{"compound": "IrRh₆Zn", "space_group": "P4/mmm", "method": "r²SCAN", "calculated band gap [eV]": 0.00}
{"compound": "rutile O₂Sn", "system": "-2.25% biaxial strain in the (100) plane", "method": "HSEsol", "calculated band gap [eV]": 3.08, "measured": "unstrained O2Sn (rutile, P42/mnm): band gap 3.5 eV"}
{"compound": "Zr2N2O", "space_group": "C2/m", "system": "+2% biaxial strain in the (100) plane", "method": "HSE", "calculated band gap [eV]": 2.78}
{"compound": "Cs₂NiO₆Te", "space_group": "P3̄m1", "system": "at 12 GPa", "method": "DD-RSH-CAM", "calculated band gap [eV]": 4.84}
{"compound": "Cd₄MnSe₄Te", "space_group": "I4̄", "method": "PBEsol+DMFT", "calculated band gap [eV]": 1.38}
{"compound": "Al₂AsIn₄P₅", "space_group": "P3m1", "system": "+1.6% biaxial strain in the (0001) plane, other dimensions held", "method": "HSE", "calculated band gap [eV]": 1.46}
{"compound": "Sr4Ti3O10", "space_group": "I4/mmm", "system": "at 12 GPa", "method": "r²SCAN", "calculated band gap [eV]": 2.38, "measured": "Sr4Ti3O10 (I4/mmm): band gap 3.39 eV (film, 49.3 nm, in the basal plane, ellipsometry and reflectivity)"}
{"compound": "MoO₄Zn₂", "space_group": "C2/c", "method": "BEEF-vdW", "calculated band gap [eV]": 0.69}